formula; symmetry; case; observed; method; remark; highest optical phonon frequency at Γ [cm^-1]
A15 V3As; Pm-3n; +1.5% biaxial strain in the (110) plane, other dimensions held; -; PBEsol; without LO-TO splitting; 284
ordered AlP₀.₅As₀.₅; P3m1, No. 156; -; -; r2SCAN; without LO-TO splitting; 469
ordered Mg₀.₅Zn₀.₅F₂; Cmmm, No. 65; -0.8% uniaxial strain parallel to [010]; -; PET-MAD-S 1.6 (machine-learned potential); without LO-TO splitting; 527
TiN (titanium nitride); -; -; -; RPBE; without LO-TO splitting; 488
cubic cadmium fluoride; -; -; highest zone-centre phonon = 315 cm⁻¹ (300 K, Raman scattering); PET-MAD-S 1.6 (machine-learned potential); without LO-TO splitting; 310
BaSrHfTaO₆; F4̄3m, No. 216; -; -; MACE-MPA-0 (machine-learned potential); without LO-TO splitting; 696
Zr4Bi5P3; Pm; -; -; PET-OMat-S (machine-learned potential); without LO-TO splitting; 336
HfSiO₄ (hafnium silicate); Cmmm, No. 65; under biaxial strain of +2.4% in the (001) plane, other dimensions fixed; unstrained HfSiO4 (I41/amd): highest zone-centre phonon = 1018 cm⁻¹ (Raman spectroscopy); PET-MAD-S 1.6 (machine-learned potential); without LO-TO splitting; 817
ZrSiO₄ (zirconium silicate); Cmmm, No. 65; at the lattice parameters of GeSiO₄; unstrained ZrSiO4 (zircon, tetragonal, I41/amd): highest zone-centre phonon = 1008 cm⁻¹ (Raman spectroscopy); PET-MAD-S 1.6 (machine-learned potential); without LO-TO splitting; 1109
AlSb; F-43m; -; highest zone-centre phonon = 319 cm⁻¹ (infrared reststrahlen reflectivity); PBE+D3; without LO-TO splitting; 310
ordered Si₀.₅Ge₀.₅; Amm2, No. 38; +1.2% biaxial strain parallel to (100); Si0.5Ge0.5 (diamond-type random alloy, Fd-3m): highest zone-centre phonon = 490 cm⁻¹ (film, 300 K, Raman scattering); Tersoff (force field); without LO-TO splitting; 483
TiTeO4; Cmmm; -; -; SevenNet-l3i5 (machine-learned potential); without LO-TO splitting; 626
ordered Cd₀.₂₅Zn₀.₇₅S₀.₇₅Se₀.₂₅; R3m, No. 160; -; -; PBEsol; without LO-TO splitting; 307
CuAu-ordered In₀.₅Ga₀.₅Sb; -; -; -; SevenNet-l3i5 (machine-learned potential); without LO-TO splitting; 178
rhombohedral GaLaO₃; R3̄c, No. 167; under biaxial strain of +2.4% in the (0001) plane, other dimensions fixed; -; PET-MAD-S 1.6+D3(BJ) (machine-learned potential); without LO-TO splitting; 656
NbSi₃C₄; P3m1, No. 156; -; -; PET-MAD-S 1.6 (machine-learned potential); without LO-TO splitting; 849